Computed values

When ZnSrH2F2 [Cmmm, No. 65] is calculated with DFT-PBE, the effective mass of electrons is 0.70 m0.
We ran DFT-PBEsol on La2NiZrO6 [P4/mmm] and found that its mass density is 6.844 g/cm³, its avg. NN distance rNN is 2.097 Å, its a-axis length is 4.006 Å, its c-axis lattice parameter is 7.918 Å and its avg. NN distance at the Zr site (6 neighbors) is 2.019 Å.
When ordered Mo0.5W0.5N [P-6, No. 174] (constrained to the ZrWN2 lattice) is calculated with DFT (r2SCAN), the density of states N(E) averaged over approximately EF ± 0.4 eV is 0.861 states/eV per atom.
We ran PET-MAD-S 1.6 (machine-learned potential) on Sn5PbCa2 [Pmmm, No. 47] (+4.5% [100]/[001] shear strain) and found that its total energy per atom referenced to zero strain is 2.837 meV/atom and its shearing stress (τ) is 0.734 GPa.
We ran DFT-PBE on GeSi2O6 [C222, No. 21] (external pressure of 12 GPa) and found that its a-axis length is 5.063 Å, its mass density is 3.050 g/cm³ and its avg. NN distance rNN is 1.619 Å.
When ordered Hf0.5Ti0.5S2 [I-4m2, No. 119] is calculated with PET-OMat-S (machine-learned potential), the cell volume per atom is 22.3 Å3/atom.
We ran DFT (r2SCAN) on Al6NbTi [Cmmm, No. 65] and found that its lowest q = 0 optical phonon frequency ν_opt (minus sign if imaginary) is 169.9 cm⁻¹.
We ran DFT-PBEsol on Ti2ZrPb3O9 [P4mm, No. 99] and found that its formation energy from the elements is -2.46 eV per atom.
When YGe2TaO8 [I-4m2, No. 119] is calculated with PBE0@PBE, the calculated band gap is 6.21 eV.
We ran rev-vdW-DF2 on MoNi [P-6m2, No. 187] (constrained to the NiFe lattice) and found that its calculated band gap is 0.00 eV.
When β-LiAg [Pm-3m, No. 221] is calculated with DFT-PBEsol, the density of states N(E) averaged over approximately EF ± 0.2 eV is 0.294 states/eV per atom, the Fermi-surface average of vF is 10.24 10⁵ m/s, the polycrystalline shear modulus in the Voigt-Reuss-Hill approximation is 16.45 GPa, the VRH Young's modulus is 44.61 GPa, the stiffness matrix element C11 is 57.81 GPa and the stiffness matrix element C12 is 48.76 GPa.
When MgSiN2 [R3m] (+1.5% biaxial strain in the (0001) plane) is calculated with HSE06@PBE, the calculated min. direct gap is 2.659 eV. When MgSiN2 (Pna21) is measured, the smallest direct gap is 6.35 eV (film, optical transmittance).
When WSnS5 [C2, No. 5] is calculated with DFT-PBEsol, the calculated band gap is 0.22 eV.
We ran SevenNet-0 (machine-learned potential) on ZnCdMg4O6 [P-3m1, No. 164] (under uniaxial strain of +2% in the [11-20] direction) and found that its total energy per atom referenced to zero strain is 2.401 meV/atom and its σ (uniaxial, tension positive) is 3.695 GPa.
When CoMnC2O6 [R-3, No. 148] is calculated with optB88-vdW+U, the net spin moment is 0.20 μB/atom.
We ran MACE-MPA-0 (machine-learned potential) on EuPdCdCu [F-43m] and found that its cell volume per atom is 20.9 Å3/atom.